Formula, Symmetry, Case, Method, Result, measured
anti-rutile Ti2N, -, -1.6% (001) biaxial strain, DFT-r2SCAN, a-axis length 4.864 angstrom; c 3.052 angstrom; theoretical density 5.048 g cm⁻³; mean NN distance 2.038 angstrom; smallest first-neighbour distance of titanium 2.038 angstrom; longest center-to-vertex distance in the Ti coordination polyhedron 2.072 angstrom, "unstrained Ti2N (P42/mnm): a = 4.945, c = 3.034 Å (database), density = 4.91 g/cm³ (X-ray density)"
CeLaZn4, Imm2, +0.75% biaxial strain in the (001) plane, DFT-PBEsol, a-axis length 4.583 angstrom; b lattice parameter 7.382 angstrom; c 7.288 angstrom; theoretical density 7.280 g cm⁻³; mean NN distance 2.730 angstrom; smallest first-neighbour distance of lanthanum 3.097 angstrom, -
MgNi3O4, "R-3m, No. 166", at p = 1.5 GPa, DFT-PBEsol, a-axis length 5.840 angstrom; c 7.128 angstrom; theoretical density 6.256 g cm⁻³; mean NN distance 2.062 angstrom; smallest first-neighbour distance of nickel 2.062 angstrom; longest center-to-vertex distance in the Ni coordination polyhedron 2.062 angstrom, -
ordered Si2.5Ge0.5C2, "Imm2, No. 44", -2.25% (001) biaxial strain, DFT-r2SCAN, a-axis length 3.087 angstrom; b lattice parameter 16.06 angstrom; c 4.664 angstrom; theoretical density 3.750 g cm⁻³; mean NN distance 1.926 angstrom; smallest first-neighbour distance of germanium 2.268 angstrom, -